When W3S2Se4 [P3m1] is calculated with r2SCAN+D3(BJ), the atomic volume is 20.2 Å³/atom.
We ran N12 on γ′-Co3Nb (uniaxial [001] strain of +0.8%) and found that its atomic volume is 11.6 Å³/atom.
When C24H12 (P21/c) is measured, the volume is 9.92 Å³/atom (diffraction). When C24H12 (coronene) [P2_1/c] is calculated with r2SCAN+rVV10, the atomic volume is 9.4 Å³/atom.
We ran PET-OMat-S (machine-learned potential) on GeC (germanium carbide) [P3m1] and found that its atomic volume is 12.2 Å³/atom.
When Al3NiCoPdHf3 [P-6] is calculated with BEEF-vdW, the atomic volume is 16.3 Å³/atom.
When RuCs2Cl5Br [I4mm] (uniaxial [100] strain of +0.75%) is calculated with PET-OMat-S (machine-learned potential), the atomic volume is 33.4 Å³/atom.
We ran DFT-PBEsol on TiZrHf2O8 [Pm] (uniaxial [001] strain of +2%) and found that its atomic volume is 19.6 Å³/atom.
When Cu3PtAg4 [C2/m] is calculated with SevenNet-0 (machine-learned potential), the atomic volume is 15.6 Å³/atom.
We ran PET-OMat-S (machine-learned potential) on Au2Cr [I4/mmm] and found that its atomic volume is 17.1 Å³/atom.
We ran DFT-PBEsol on Fe2MoCrTi4 [P4/mmm] and found that its atomic volume is 13.4 Å³/atom.
We ran DFT-r2SCAN on GaCu2Ba [R-3m] and found that its atomic volume is 22.5 Å³/atom.
When SnClI [Pnma] is calculated with rVV10, the atomic volume is 31.9 Å³/atom.
When Mg5Pd4Pt [P4/mmm] is calculated with DFT-PBEsol, the atomic volume is 15.5 Å³/atom.
When Y3CuSe6 [P-1] (+1% uniaxial strain along [001]) is calculated with DFT (LDA), the atomic volume is 23.4 Å³/atom.
When USn [P63/mmc] is calculated with MACE-MPA-0 (machine-learned potential), the atomic volume is 29.4 Å³/atom.
When Al3PAsSb [P3m1] is calculated with DFT-r2SCAN, the atomic volume is 24.1 Å³/atom.
When Ni3S [C2/m] (at p = 10 GPa) is calculated with SOGGA, the atomic volume is 10.8 Å³/atom.
When Zr2N2O [C2/m] (+3% biaxial strain in the (100) plane) is calculated with DFT-PBEsol, the atomic volume is 12.2 Å³/atom.
We ran DFT (LDA) on In2BiAs [P-4m2] and found that its atomic volume is 32.3 Å³/atom.
We ran rev-vdW-DF2 on BiAs2SbSe2Te4 [Pm] and found that its atomic volume is 29.0 Å³/atom.
We ran DFT-PBEsol on La2Pt3ZnSn4 [P-4m2] and found that its atomic volume is 22.3 Å³/atom.
We ran DFT-r2SCAN on CdRhCl6 [R-3] and found that its atomic volume is 22.5 Å³/atom.
When PdBaPO6 [P312] is calculated with TM, the atomic volume is 13.5 Å³/atom.
We ran SevenNet-l3i5 (machine-learned potential) on NbTl3O4 [I-42m] and found that its atomic volume is 23.8 Å³/atom.